MACE-MPA-0+D3(BJ) (machine-learned potential) gives C4H4N8O2 [P21/c] (+1.2% [001] uniaxial strain) a mean atomic volume of 11.1 Å3/atom. Measurements on unstrained C4H4N8O2 (P21/c) find a volume of 10.03 Å³/atom (153 K, diffraction).

LDA predicts that Y2TaCo2 [Immm] has an average DOS within approximately ±0.2 eV of the Fermi level of 0.954 states/eV per atom.